Computed values

MgZnO2 (Pna21), temperature: 300, grain: 20; Boltzmann equation in PET-MAD, on a structure that the potential relaxed and DFT didn't; κ_C/(κ_P + κ_C) at 300 K (phonon BTE, ML potential) 1.08 %; relative contribution of four-phonon processes to the scattering of heat-carrying modes at 300 K, from the Boltzmann transport equation with a machine-learned potential 5.7 %; Λ at κ_cum/κ_L = 0.5 (MLP-based phonon BTE, 300 K) 128.9 nm; a-axis lattice thermal conductivity at 300 K (BTE, machine-learned potential) 24.37 W/(m·K); lattice contribution to the thermal conductivity along b at 300 K (Boltzmann transport, ML interatomic potential) 22.42 W/(m·K); κ_ph ∥ c (300 K, BTE, ML potential) 27.77 W/(m·K)
aluminum sulfide (Pnma); r²SCAN; formation energy -1.25 eV per atom [expt.: Al2S3 (P61): formation enthalpy -172.9 kcal/mol (298 K, combustion microbomb calorimetry)]
NdBi2 (Cmce); r²SCAN+rVV10; modulus of rigidity 27 GPa; Young's modulus (Y) 69 GPa
sodium fluoride (P63/mmc); r²SCANh; cell volume per atom 12.1 Å3/atom [expt.: NaF (Fm-3m): volume 12.44 Å³/atom (303 K, diffraction)]
vanadium antimonate (C2/c); r²SCAN; formation energy -2.01 eV per atom
ZnSb2 (P21/c), temperature: 300; Boltzmann equation in r²SCAN+rVV10; directionally averaged lattice thermal conductivity κ_L at 300 K from the r2SCAN phonon BTE 6.75 W/(m·K); lowest principal lattice thermal conductivity at 300 K from the phonon Boltzmann equation with r2SCAN force constants 5.56 W/(m·K); κ_L,max/κ_L,min at 300 K (r2SCAN, BTE) 1.61; mean relative phonon linewidth at 300 K (BTE, r2SCAN) 0.99 %; coherence fraction κ_C/(κ_P + κ_C) at 300 K from r2SCAN BTE calculations 1.85 %
CaAgCdO3 (P-1); r²SCAN; magnetization M 0.00 μB/atom
HgZn3Si4As8 (P-4); r²SCANh; cell volume per atom 22.0 Å3/atom
CdZn2I6 (Pc); r²SCAN+rVV10; formation energy -0.66 eV per atom
GaHf5N8 (F-43m); GGA-PBEsol (remark: the magnetic order is undecided); magnetization M 0.04 μB/atom
Ta4WSb3As (Cm); r²SCAN+rVV10; modulus of rigidity 72 GPa; Young's modulus (Y) 180 GPa
RbNaMgSb (P4/nmm); r²SCAN, from the optical spectrum; Drude plasma frequency 2.14 eV
KScMo3O8 (P63mc), (10-10) facet; r²SCAN+U; surface energy per unit area 0.98 J/m²
La4O4(SeO3)Se (P-1); r²SCAN; modulus of rigidity 31 GPa; Young's modulus (Y) 82 GPa
Cs6Ta5ReOCl4F30 (P1), (10-1) facet, alt. termination; r²SCAN+rVV10 (remark: perhaps lowered by a distortion); surface energy per unit area 0.16 J/m²
In7Se2S6 (Fm-3m); r²SCAN; density 5.40 g/cm^3; formation energy with respect to competing phases 115 meV atom⁻¹; cohesion energy 3.24 eV per atom; electronic density of states at the Fermi level N(E_F) 0.32 per eV per atom
LaTa3O6 (P6322); HSE; theoretical E_g^dir 2.46 eV
Ca6MgNiPt (Immm); r²SCAN; modulus of rigidity 16 GPa; Young's modulus (Y) 42 GPa
Zr2CI2 (P-3m1), (0001) surface; r²SCAN+D4; surface energy per unit area 0.12 J/m²
Be3GeSiON4 (Imm2); HSE; theoretical band gap E_g 5.00 eV
MgZnGeO4 (P4122), carriers: electrons; HSE06 with spin-orbit coupling where it matters; electron effective mass 0.33 m_0
Ti3O4F (Immm); r²SCAN; formation energy -3.23 eV per atom
silver tantalate (R-3c); r²SCANh; high-frequency dielectric constant ε_∞ 5.46; min ω_opt(Γ) 48 cm⁻¹; highest zone-centre vibrational frequency including the LO shift 945 cm⁻¹
Ti3MoC4 (I4/mmm); r²SCAN; density 5.91 g/cm^3; formation energy with respect to competing phases 42 meV atom⁻¹; cohesion energy 7.04 eV per atom; electronic density of states at the Fermi level N(E_F) 0.28 per eV per atom
V2CP MAX phase; GGA-PBEsol; formation energy -0.80 eV per atom
LiGa2 (Imma), (011) surface; r²SCAN; workfunction 3.75 eV
SnSb4 (R-3m); r²SCAN+rVV10; modulus of rigidity 30 GPa; Young's modulus (Y) 77 GPa
CuPO3 (P212121); r²SCAN; density 3.39 g/cm^3; formation energy with respect to competing phases 77 meV atom⁻¹; cohesion energy 4.86 eV per atom
TlIn2P3S12 (C2); r²SCAN+rVV10; cell volume per atom 24.2 Å3/atom
Mg4HgTe5 (P63mc); r²SCAN+rVV10; formation energy -0.85 eV per atom
FeNiP6 (C2/m); r²SCAN; theoretical band gap E_g 0.00 eV
InSi2P (Pmm2); r²SCAN+rVV10; cell volume per atom 22.6 Å3/atom